{"compound": "Ag3Li3SbAs", "space_group": "P3m1", "method": "MACE-MPA-0 (machine-learned potential)", "elastic constant C11 [GPa]": 76.67, "elastic constant C12 [GPa]": 49.55, "elastic constant C13 [GPa]": 22.23, "elastic constant C33 [GPa]": 83.98, "elastic constant C44 [GPa]": 5.47}
{"compound": "germanium selenide", "space_group": "F-43m", "method": "rev-vdW-DF2", "volume [Å³/atom]": 31.3, "expt.": "GeSe (Pnma): volume 22.91 Å³/atom (diffraction)"}
{"compound": "Ag3Co3Fe2", "space_group": "P4mm", "system": "under uniaxial strain of +1.5% in the [001] direction", "method": "DFT (PBEsol)", "lattice constant a [Å]": 3.799, "lattice constant c [Å]": 7.319, "density [g/cm³]": 9.622, "mean distance to the nearest neighbour [Å]": 2.507, "shortest distance from Co to its first shell of neighbours [Å]": 2.398, "longest distance from Co to its first shell of neighbours [Å]": 2.734}
{"compound": "MoSiC2", "space_group": "P3m1", "method": "DFT (PBEsol)", "lowest optical phonon at the zone centre (negative if imaginary) [cm⁻¹]": 152.9}
{"compound": "GeSi5", "space_group": "Pmma", "system": "-2.4% [010] uniaxial strain, lateral dimensions fixed", "method": "DFT (PBEsol)", "remark": "doubtful: the gap is so narrow that the bands may be inverted", "mean electron mass [m_e]": 0.28}
{"compound": "GaIn4Sb3As2", "space_group": "Imm2", "method": "PET-MAD-S 1.6 (machine-learned potential)", "lowest optical phonon at the zone centre (negative if imaginary) [cm⁻¹]": 40.62}
{"compound": "Sn2GeSiO8", "space_group": "Cmm2", "method": "DFT (PBEsol)", "hole mass (harmonic mean over directions) [m_e]": 1.472, "shear modulus (Hill average) [GPa]": 116.6, "Young's modulus (Hill average) [GPa]": 296.8, "Poisson's ratio (Hill average)": 0.273, "longitudinal speed of sound in a polycrystal [km/s]": 7.722}
{"compound": "Nb2LiNaO6", "space_group": "R3", "system": "(0001) plane strained biaxially by -1%", "method": "DFT (PBEsol)", "volume [Å³/atom]": 11.2}